* Cu2SnSe2Te in Cmc21, at 0.5 GPa: TASK (remark: doubtful: the gap is so narrow that the bands may be crossed or inverted) computed minimum direct energy gap 0.050 eV
* rhombohedral ordered ZnS₀.₂₅Te₀.₇₅ in R3m: DFT-PBEsol lattice parameter a 4.177 Å, unit-cell parameter c 40.84 Å, ρ 5.461 g/cm3, mean nearest-neighbour distance 2.510 Å
* tetragonal GaBN₂ in P4̄m2: DFT (r2SCAN) shear sound speed (polycrystalline) 5.847 km s⁻¹, elastic Debye temperature θD 946.7 K
* cubic Ne in Fm3̄m: HSE06+D3 (remark: doubtful: two programs disagree under rVV10) orientationally averaged effective hole mass (harmonic average) 5.587 m0
* tetragonal CdCu₂SiSe₄ in I4̄2m: vdW-DF2 V/N 25.4 Å³ per atom
* orthorhombic Ga₂BN₃ in Imm2, at 5 GPa: G0W0+BSE refractive index at λ = 589 nm from the Bethe–Salpeter equation 2.388
* tetragonal Al₆PtCo₃Ru₂ in P4/mmm: PBEsol+SOC magnetic moment per atom 0.03 μB/atom
* trigonal IrBaSiO₆ in P312, applied [0001]–[112̄0] shear of +2.25%: DFT-PBEsol magnetic moment per atom 0.14 μB/atom
* tetragonal LiAg₂SbSe₄ in I4̄2m: DFT (r2SCAN) elastic stiffness coefficient c33 51.04 GPa, elastic stiffness coefficient c44 16.30 GPa, Poisson's ratio (Hill) 0.372, polycrystalline P-wave velocity 3.154 km s⁻¹, shear sound speed (polycrystalline) 1.423 km s⁻¹, elastic Debye temperature θD 158.8 K
* cubic AuGeSb in F4̄3m: DFT (r2SCAN) (remark: doubtful: two programs disagree under PBEsol) refractive index n (λ = 193 nm) 0.923
* tetragonal ordered BaSn₀.₅Ge₀.₅O₃ in P4/mmm, ε_biax = +2.4% in the (001) plane: rSCAN elastic strain energy 13.69 meV/atom, ⟨σ∥⟩ (tension positive) 6.958 GPa
* monoclinic SnCuGeO₅ in C2/c: SevenNet-l3i5 (machine-learned potential) Hill-averaged shear modulus GH 40.36 GPa, E_VRH 106.5 GPa, Poisson's ratio (Hill) 0.320, polycrystalline P-wave velocity 5.234 km s⁻¹, shear sound speed (polycrystalline) 2.696 km s⁻¹, elastic Debye temperature θD 387.1 K
* monoclinic PdGeS₂Se in C2/m, ε_biax = +0.75% in the (010) plane: rev-vdW-DF2 effective mass of electrons 0.37 m0
* monoclinic MoTi in C2/m: EAM (force field) V/N 16.5 Å³ per atom
* cubic IrO₂ in Pa3̄: revTPSS V/N 9.8 Å³ per atom; vs observed: IrO2 (P42/mnm): volume 10.68 Å³/atom (diffraction)
* trigonal Al₁₀WTi in P312, ε_biax = +1% in the (0001) plane: hybrid DFT (HSE06) (remark: doubtful) magnetic moment per atom 0.10 μB/atom
* InBi in P4/nmm, +3% biaxial strain in the (100) plane: DFT-PBEsol (remark: without LO-TO splitting) maximum zone-center phonon frequency (no LO-TO splitting) 119 cm^-1
* rhombohedral Li₂SiSO₆ in R3: PET-OMat-S (machine-learned potential) (remark: without LO-TO splitting) maximum zone-center phonon frequency (no LO-TO splitting) 864 cm^-1
* monoclinic ordered Sn₁.₅SiGe₀.₅N₄ in Cm, at 5 GPa: DD-RSH-CAM computed electronic band gap 2.93 eV
* monoclinic AuSr₂AsO₆ in C2/m, biaxially strained by +1.5% in the (010) plane, cell otherwise fixed: hybrid DFT (HSE06) (remark: doubtful: two programs disagree under PBEsol) elastic strain energy 4.873 meV/atom
* hexagonal K₆AsBi in P6̄m2: DFT-PBEsol B0 13 GPa
* tetragonal FeSr₂AsO₆ in I4/m, spin-polarized, FM: LDA+U maximum local spin moment 4.044 μB
* trigonal Al₄In₂P₅Sb in P3m1, ε_biax = +1.5% in the (101̄0) plane: N12-SX computed electronic band gap 0.86 eV
* cubic PbCu₇ in Fm3̄m: WC average DOS within approximately ±0.2 eV of the Fermi level 0.303 states/eV per atom
* InGa3P4 in P3m1, -3% biaxial strain in the (10-10) plane: hybrid DFT (HSE06) computed electronic band gap 1.39 eV
* monoclinic NiPdTi₂Si₄ in Pm, -1.2% axial strain in the [010] direction: BEEF-vdW V/N 13.9 Å³ per atom
* Ni2In-type InCu₂: DFT (r2SCAN) V/N 14.9 Å³ per atom
* orthorhombic SnTiPb₂O₆ in Pmm2: mTASK orientationally averaged effective hole mass (harmonic average) 0.652 m0
* rhombohedral Ir₃Si₄ in R3̄m: MACE-MPA-0 (machine-learned potential) (remark: without LO-TO splitting) maximum zone-center phonon frequency (no LO-TO splitting) 378 cm^-1
* trigonal W₇Hf₂ in P3̄m1, ε_biax = -1% in the (0001) plane: PET-OMAD-S (machine-learned potential) V/N 16.3 Å³ per atom
* rhombohedral ordered SnS₀.₂Te₀.₈ in R3m: hybrid DFT (HSE06) computed electronic band gap 0.00 eV
* orthorhombic C₂Cl₄N₃P in Cmcm, ε_biax = +0.75% in the (010) plane: r²SCAN+D4 elastic strain energy 0.119 meV/atom, ⟨σ∥⟩ (tension positive) 0.119 GPa